Computed values

Compound & Symmetry & System & Theory & Remark & Result & observed \\
\hline
Dy4Hg & I4/mmm & - & r²SCAN & - & bulk modulus 49 GPa & - \\
CaRhIn intermetallic & Pnma & - & r²SCAN+rVV10 & - & elongation of the equilibrium shape 1.03; flatness of the equilibrium shape 1.06; share of the equilibrium shape on its main form of face 24 %; mean surface energy of the equilibrium shape 1.16 J/m²; formation energy of a 5 nm particle -0.402 eV per atom; sphericity of the equilibrium shape 0.96 & - \\
yttrium gallium aluminum phosphide (YGa$_{11}$Al$_4$P$_{16}$) & I$\bar{4}$2m & spin-restricted & r²SCANh & - & calculated band gap 2.32 eV & - \\
V$_3$SiC$_2$ & P6$_3$/mmc & - & PBEsol & - & volume 10.3 Å³ per atom & - \\
Cs$_2$TeOF$_4$ & Cmcm & - & r²SCAN+rVV10 & - & energy of formation -2.52 eV per atom & - \\
rubidium silver telluride (RbAg$_3$Te$_2$) & C2/m & - & r²SCAN+rVV10 & - & net moment 0.00 μB per atom & - \\
Ca$_2$(Se$_2$O$_5$)(SeO$_3$) & P$\bar{1}$ & - & HSE06 & - & calculated band gap 4.85 eV & - \\
Zr2Ni3Si & P63/mmc & - & PBEsol & - & volume 13.8 Å³ per atom & - \\
MgSeO3 & Pnma & - & r²SCAN & - & energy of formation -1.76 eV per atom & MgSeO3 (phase not stated): formation enthalpy -900.34 kJ/mol (298.15 K, solution calorimetry) \\
K$_2$Ca(SeO$_3$)$_2$(10$\bar{1}$1) & R$\bar{3}$m & - & r²SCAN+rVV10 & - & surface energy 0.41 J/m² & - \\
gadolinium zinc oxide (Gd$_3$ZnO) & Pm$\bar{3}$m & - & r²SCAN & - & shear modulus 48 GPa; Young's modulus 120 GPa & - \\
MgBeGe$_2$As$_4$ & I$\bar{4}$ & - & the study of doping limits (r²SCAN, against HSE06's band edges) & - & n-type doping limit below the conduction-band bottom 0.062 eV; p-type doping limit above the valence-band top 0.36 eV & - \\
lanthanum platinum germanide (LaPt$_2$Ge$_2$) & P4/nmm & (111) surface plane & r²SCAN+rVV10 & - & surface energy 1.42 J/m² & - \\
calcium gallium nitride (Ca$_3$Ga$_2$N$_4$) & C2/c & - & G0W0 with spin-orbit coupling & - & calculated band gap 3.48 eV & - \\
PrSn$_3$ intermetallic & Pm$\bar{3}$m & - & LDA & 4f moments left out & net moment 0.00 μB per atom & - \\
Sc3MoN4 & P2/c & - & HSE06 & - & calculated band gap 1.27 eV & - \\
Cd$_2$Sn$_2$Sb$_3$P & C2 & - & the study of doping limits (r²SCAN+rVV10, against HSE06's band edges) & - & n-type doping limit below the conduction-band bottom -0.36 eV; p-type doping limit above the valence-band top -0.13 eV; lower doping limit -0.36 eV & - \\
K6BeO4 & P63mc & - & r²SCAN+rVV10 & - & density 2.81 g/cm³; energy above competing phases 93 meV/atom; cohesive energy 3.41 eV/atom & - \\
hexagonal gadox & - & - & r²SCAN & - & largest atomic moment 6.86 μB; magnetisation 0.00 T; lead of parallel spins over the best other order -5 meV per magnetic atom & ordered moment 6.78 μB (powder, for Gd, 1.8 K, magnetisation plateau above 12 T) \\
barium bismuth magnesium oxide (Ba$_3$Bi$_2$MgO$_9$) & P6$_3$/mmc & (11$\bar{2}$0) surface plane & r²SCAN+rVV10 & - & surface energy 1.10 J/m² & - \\
titanium(IV) carbonate & P2$_1$/c & - & r²SCAN+rVV10 & - & energy of formation -2.01 eV per atom & - \\
gallium mononitride & - & - & HSE06 & - & least vertical distance from the electrons' band to the next, near its edge, in HSE06, up to 5 eV 2.40 eV & - \\
YGa$_3$ intermetallic & P6$_3$/mmc & (20$\bar{2}$1) surface plane & r²SCAN+rVV10 & - & work function 4.12 eV & - \\
Ba2YInTe5 & Cmc21 & - & derived from HSE06, and from the study of doping limits (r²SCAN+rVV10, against HSE06's band edges) & - & span between the two doping limits 1.79 eV & - \\
AuSi$_{29}$N$_{40}$ & P1 & - & HSE06 & - & calculated band gap 1.27 eV & - \\
calcium nickel boride (Ca$_2$Ni$_{21}$B$_6$) & Fm$\bar{3}$m & (100) surface plane & RPBE & - & adsorption energy of O by RPBE -0.86 eV; adsorption energy of CO by RPBE -1.84 eV; adsorption energy of O less that of CO by RPBE 0.98 eV & - \\
Ti$_2$GeC MAX phase & - & - & r²SCAN & - & elongation of the equilibrium shape 1.36; flatness of the equilibrium shape 1; share of the equilibrium shape on its main form of face 48.1 %; mean surface energy of the equilibrium shape 2.09 J/m²; formation energy of a 5 nm particle -0.666 eV per atom; sphericity of the equilibrium shape 0.93 & - \\
Nb3W2Mo4 & I4/mmm & - & r²SCAN & - & shear modulus 100 GPa; Young's modulus 264 GPa & - \\
thallium hafnium telluride (Tl$_2$HfTe$_3$) & P2$_1$/m & - & HSE06 & - & calculated least direct gap 0.65 eV; calculated band gap with spin-orbit coupling 0.43 eV; density 7.76 g/cm³; energy above competing phases -8 meV/atom & - \\
niobium nickel arsenide (NbNiAs) & Pnma & - & r²SCAN & - & energy of the cheapest swap of two unlike atoms 2.58 eV & - \\
Cr3Si-type Mo$_3$Al(210) & - & - & r²SCAN & - & work function 4.41 eV & - \\
Sr$_3$NiZn$_2$ intermetallic & Pnma & (100) surface plane & r²SCAN+rVV10 & - & surface energy 0.60 J/m² & - \\